Task: estimate the HLE16 result for chalcopyrite zinc tin phosphide.
Answer: calculated band gap 1.38 eV
When it is measured, the band gap is 1.66 eV (298 K, direct).

Task: estimate the DFT-PBEsol result for Al2Ni3PdTi2 [P-4m2] (sheared by +3% between the [001] and [100] axes).
Answer: density of states within about 0.2 eV of the Fermi level 0.798 states/eV per atom, energy relative to the unstrained cell 2.612 meV/atom and shear stress 2.396 GPa

Q: What does DFT-HSE06 give for Zn3HgSSe3 [P3m1]?
A: The calculated smallest direct gap is 1.153 eV.

Q: What does PET-OMAD-S (machine-learned potential) give for InScN2 [R-3m] (P = 5 GPa)?
A: The volume is 11.5 Å³ per atom.

Task: estimate the DFT-r2SCAN result for copper(III) oxide (Cu2O3) [Fdd2].
Answer: density 5.934 g/cm³, mean distance to the nearest neighbour 1.813 Å, lattice constant a 9.577 Å, lattice constant b 11.88 Å and mean distance from the Cu site to its 4 nearest neighbours 1.846 Å

Q: What does DFT (LDA) give for monoclinic wolframite-type copper tungstate (remark: not the ground state; doubtful: it includes the strain energy of another functional's geometry)?
A: The formation energy is -1.88 eV per atom.
When CuWO4 (P-1) is measured, the formation enthalpy is -1105 kJ/mol (298 K).

Task: estimate the DFT-PBEsol result for Ga2Al3P2Sb3 [R3m] (at 1.5 GPa) (remark: without LO-TO splitting).
Answer: highest zone-center phonon 380 cm⁻¹

Q: What does DFT-r2SCAN give for VAl2F4 [I4/mmm] (on the lattice of VTl2F4)?
A: The magnetic moment is 0.32 μB per atom.

Q: What does r2SCAN+D3(BJ) give for HfSnS4 [P3m1] (+4.5% uniaxial strain along [1-100], other dimensions held)?
A: The calculated smallest direct gap is 2.006 eV.

Task: estimate the PET-OMat-S (machine-learned potential) result for Hf5Cd [P4/mmm].
Answer: highest zone-centre vibration of the computed cell 138.5 cm⁻¹

Task: estimate the optB86b-vdW result for SnCdLi2S3Se [Cm] (remark: doubtful).
Answer: hole mass (harmonic mean over directions) 0.582 m_e

Task: estimate the DFT-HSE06 result for CaZn2P2 [P-3m1].
Answer: calculated smallest direct gap 1.945 eV

Q: What does rVV10 give for CdFeSn [P4/nmm]?
A: The longitudinal speed of sound in a polycrystal is 3.411 km/s, the transverse speed of sound in a polycrystal is 1.698 km/s and the elastic Debye temperature is 207.3 K.

Q: What does DFT-PBEsol give for Hf2CN [Pmmn]?
A: The formation energy is -1.51 eV per atom.

Q: What does DFT-HSE06 give for Ni3Nb2Mg [P4/mmm] (+1.6% (001) biaxial strain, out-of-plane dimension fixed) (remark: without LO-TO splitting)?
A: The highest zone-center phonon is 263 cm⁻¹.

Q: What does DFT-r2SCAN give for Nb5Ta3 [P4/mmm]?
A: The formation energy is 0.00 eV per atom.

Task: estimate the rVV10 result for I [P2/c] (remark: without LO-TO splitting).
Answer: highest zone-center phonon 140 cm⁻¹
Experiment gives I (Cmce) a highest zone-centre phonon of 189.7 cm⁻¹ (Raman spectroscopy).

Task: estimate the GFN1-xTB (tight binding) result for Al5GaPAs5 [P3m1].
Answer: volume 21.9 Å³ per atom

Task: estimate the DFT-HSE06 result for B2NP [Pmn21] (P = 3 GPa).
Answer: calculated band gap 1.23 eV

Q: What does DFT-PBEsol give for CaY2InC [P4/mmm]?
A: The Poisson's ratio (Hill average) is 0.221, the longitudinal speed of sound in a polycrystal is 5.173 km/s, the transverse speed of sound in a polycrystal is 3.097 km/s and the elastic Debye temperature is 355.5 K.

Q: What does HSE12 give for CH2N4 [P1]?
A: The calculated band gap is 6.89 eV.

Task: estimate the DFT-HSE06 result for AlMg4 [I4/m].
Answer: lowest optical phonon at the zone centre (negative if imaginary) 150.9 cm⁻¹

Q: What does DFT-r2SCAN give for Al2NiTi [P4/mmm]?
A: The elastic constant C13 is 104.2 GPa, the elastic constant C33 is 200.3 GPa, the elastic constant C44 is 121.1 GPa, the Poisson's ratio (Hill average) is 0.248, the longitudinal speed of sound in a polycrystal is 7.296 km/s and the transverse speed of sound in a polycrystal is 4.223 km/s.

Task: estimate the OFR2 result for manganese(II) oxide (MnO) [P42/mmc] (remark: not the ground state).
Answer: magnetic moment 1.68 μB per atom